C14 Fe$_{2}$Zr (P6$_{3}$/mmc, No. 194) / DFT (r2SCAN) / net magnetic moment 1.22 μB per atom [measured: Fe2Zr (Fd-3m): net moment 1.15 μB/atom (at 4.2 K, from the saturation magnetisation, on a single crystal)]
LiNi$_{3}$O$_{4}$ (001) surface (C2/m, No. 12) / r2SCAN+U+rVV10 / surface energy 1.15 J/m²
1T-Se$_{2}$Ti / optB88-vdW / density 5.14 g/cm³ / energy above competing phases -37 meV/atom / states at Fermi level 0.30 per eV per atom [measured: density 5.26 g/cm³ (hexagonal)]
Sb3O4F (P2/c), (110) surface / r2SCAN+rVV10 / surface energy 0.37 J/m²
Cr$_{2}$O$_{6}$U (P$\bar{3}$1m, No. 162) / DFT (r2SCAN) / shear modulus 87 GPa / Young's modulus 231 GPa
Li4Ni3Mn3W2O16 (Cm) / r2SCAN+U / density 5.77 g/cm³ / energy above competing phases 40 meV/atom
Na3ZnSb3 (C2/m) / r2SCAN+rVV10 / net magnetic moment 0.00 μB per atom
Ag2HgSe2 (C2/m) / hybrid DFT (HSE06) / calculated least direct gap 1.76 eV / calculated band gap with spin-orbit coupling 1.15 eV
Ca$_{2}$HoO$_{6}$Ta (001) surface (P2$_{1}$/c, No. 14), on: cation / DFT (r2SCAN) (remark: with the H2O split) / adsorption energy of H2O on a metal or metalloid ion -2.06 eV / adsorption energy of CO on a metal or metalloid ion less that of H2O 1.62 eV
BaPdS$_{2}$ (Cmcm, No. 63) / hybrid DFT (HSE06) / calculated band gap 1.31 eV
UBr3F (C2/m, #12) / r2SCAN+D4 / largest atomic moment 1.55 μB / magnetisation 0.16 T / lead of parallel spins over the best other order 1 meV per magnetic atom
zinc-blende CuI / hybrid DFT (HSE06) / calculated band gap 2.72 eV [measured: band gap 2.95 eV (sphalerite, 298 K, direct)]
NaSrSnNbO6 (F-43m) / DFT (r2SCAN) / net magnetic moment 0.00 μB per atom
AlGa$_{3}$N$_{4}$ (Cm, No. 8), Fe$_{Ga}$ defect / the study of a defect in HSE06 (with r2SCAN's lattice and size correction) / defect's donor level by HSE06, below the conduction-band bottom 3.58 eV / defect's acceptor level by HSE06, above the valence-band top 2.87 eV / defect's deepest level by HSE06, from the nearer band edge 0.87 eV
GeScV (I4/mmm, No. 139) / DFT (r2SCAN) / shear modulus 59 GPa / Young's modulus 147 GPa
LiSc4O5 (I4/m) / DFT (r2SCAN) / density 4.22 g/cm³ / energy above competing phases 47 meV/atom / cohesive energy 6.37 eV/atom / states at Fermi level 0.29 per eV per atom
LiI·H$_{2}$O (Pmma, No. 51), scheme: MBD-FI, parts: layers / HSE06+TS (on r2SCAN+rVV10's structures) (remark: unreliable with an alkali metal) / exfoliation energy in HSE06+TS 43.1 meV/Å²
SrMg2N2 (P-3m1) / the study of doping limits (r2SCAN, against HSE06's band edges) / n-type doping limit below the conduction-band bottom 0.214 eV / p-type doping limit above the valence-band top 0.43 eV
AgInTe$_{3}$Zn (C222$_{1}$, No. 20) / r2SCAN+rVV10 / formation energy -0.39 eV per atom
La3GaO6 (Cmc21) / DFT (r2SCAN) / volume 15.8 Å³ per atom
Ba$_{2}$CaO$_{3}$ (P$\bar{3}$m1, No. 164) / hybrid DFT (HSE06) / calculated least direct gap 3.79 eV / calculated band gap with spin-orbit coupling 3.64 eV
ScTiAs (P4/nmm) / DFT (r2SCAN) (remark: the magnetic order is undecided) / largest atomic moment 0.41 μB / magnetisation 0.00 T / size of the spin polarisation at Fermi level 0.00 % / lead of parallel spins over the best other order -2 meV per magnetic atom
orthorhombic CdO$_{3}$Sn / DFT (r2SCAN) / formation energy -1.63 eV per atom
Cr$_{8}$LaO$_{48}$Sc$_{7}$Te$_{8}$ (P$\bar{1}$, No. 2) / r2SCAN+U / formation energy -2.32 eV per atom
hexagonal Co$_{2}$Ge (10$\bar{1}$3) surface / DFT (r2SCAN) (remark: perhaps lowered by a distortion) / surface energy 1.47 J/m²
N$_{16}$SnTi$_{7}$Zn$_{8}$ (P1, No. 1) / r2SCANh / volume 12.1 Å³ per atom
BaBi$_{2}$Rh (Cmcm, No. 63) / r2SCAN+rVV10 / density 9.25 g/cm³ / energy above competing phases -22 meV/atom / cohesive energy 3.96 eV/atom / states at Fermi level 0.46 per eV per atom
Fe2WO6 (Pbcn), double counting: following, kelvin: 600 / PBEsol+DMFT at 600 K, paramagnetic / paramagnet's gap by DMFT 2.1 eV / paramagnet's largest lasting local moment along one axis by DMFT 4.69 μB / largest instantaneous local moment along one axis by DMFT 4.72 μB
perovskite-type BRh$_{3}$Sm (111) surface / RPA, on RPBE's structures / adsorption energy of CO in the RPA -2.09 eV
HP$_{8}$Zr$_{24}$ (10$\bar{1}$) surface (P2, No. 3) / r2SCAN+rVV10 / surface energy 2.04 J/m²
CdHg$_{2}$SSe$_{2}$ (P3m1, No. 156) / r2SCAN+rVV10 / calculated band gap 0.00 eV
Ag$_{2}$S$_{4}$SiSr (I$\bar{4}$2m, No. 121) / r2SCAN+rVV10 / calculated band gap 1.12 eV [measured: band gap 2.08 eV (tetragonal Ag2BaGeS4 type, powder, diffuse reflectance)]